Simulation summary

Crystal  Space group  Case  Method  Remark  Theoretical minimum direct energy gap [eV]  expt.
ordered Sc0.5In0.5N  P4/mmm  -  GGA-PBEsol  -  0.958  -
Y2ScInN4  I-4m2  -  PBE0+D3(BJ)  -  2.563  -
ordered Sn0.5Ge0.5Se2  P2/m  -  r2SCAN+rVV10  -  0.518  -
ordered Cd0.5Zn0.5O(11-20) surface  R3m  5.1 Å thick layer  PBE+D3(BJ)  -  1.104  -
4H-ZnSe  P63mc  (10-10) surface, 3.4 Å film  GGA-PBEsol  -  2.121  bulk ZnSe (zincblende, F-43m): band gap 2.67 eV
NaInSe2  R-3m  -  HSE06@PBE  -  2.070  -
ordered Ge0.8Si0.2(100) surface  C2/m  17.1 Å layer with hydrogen surface passivation  r²SCAN  doubtful: the cell's symmetry or starting geometry may have kept it from a lower structure  1.164  Ge0.8Si0.2 (hexagonal (lonsdaleite, 2H) random alloy, P63/mmc): band gap 0.57 eV (nanostructure, 4 K, photoluminescence)
ordered Sn0.25Ge0.75(11-20) surface  P3m1  6.2 Å layer with hydrogen surface passivation  GGA-PBEsol  -  1.905  -
rock-salt caesium fluoride(110) surface  Fm-3m  17.1 Å thick layer  GGA-PBE  -  4.616  -
ordered CsO3Br0.5Cl0.5(010) surface  Cm  9.6 Å thick layer  GGA-PBEsol  -  4.268  -
cadmium silicon diphosphide (CdSiP2)  -  slab cut parallel to the (11-20) plane, thickness t ≈ 8 Å (ordered-cell indices), As substitution at the outermost P sites  GGA-PBEsol  -  0.672  -
ordered RuGe0.5Si0.5  P21  -  HSEsol  doubtful: the step to a band edge, which was taken from another method's bands, may not hold here  0.782  RuGe0.5Si0.5 (alloy, P213): band gap 0.2 eV (electrical transport)
SnPtS2Se2  Pm  2D sheet, 2 ML  r2SCAN+rVV10  -  1.352  -
4H-carborundum  P63mc  -  PBE0@PBE  -  5.047  SiC (cubic, F-43m): smallest direct gap 6.0 eV (300 K)
ordered Sc0.75In0.25N(100) surface  I4/mmm  9.0 Å thick layer  HSE03  -  2.152  -
Al2Ge2O7  C2/c  (001) surface, 13.7 Å film  GGA-PBEsol  -  3.393  -
InGaNSb(11-20) surface  R3m  3.9 Å thick layer  vdW-DF-C09  -  1.714  -
Hf2ZrS6  C2/m  sheet, 2 layers  HSE06@PBE  -  2.201  -
ordered In0.5Ga0.5Se  Cm  -  r2SCAN+D3(BJ)  -  0.910  -
hexagonal indium(III) nitride  -  -  r2SCAN0  -  1.394  band gap 0.7 eV (300 K, direct)
chalcopyrite copper gallium selenide  -  -  LDA  -  0.170  band gap 1.65 eV (chalcopyrite, direct)
rock-salt potassium iodide(001) surface  -  10.5 Å thick layer  HSE06@PBE  -  4.938  bulk KI (rocksalt, Fm-3m): band gap 6.0 eV
ordered Hf0.5Zr0.5O2(010) surface  Pmmn  3.6 Å thick layer  GGA-PBEsol  -  3.700  -
ordered PbS0.5Se0.5(100) surface  P4/nmm  4.2 Å thick layer  GGA-PBEsol  -  1.764  bulk PbS0.5Se0.5 (alloy, Fm-3m): band gap 0.33 eV (300 K)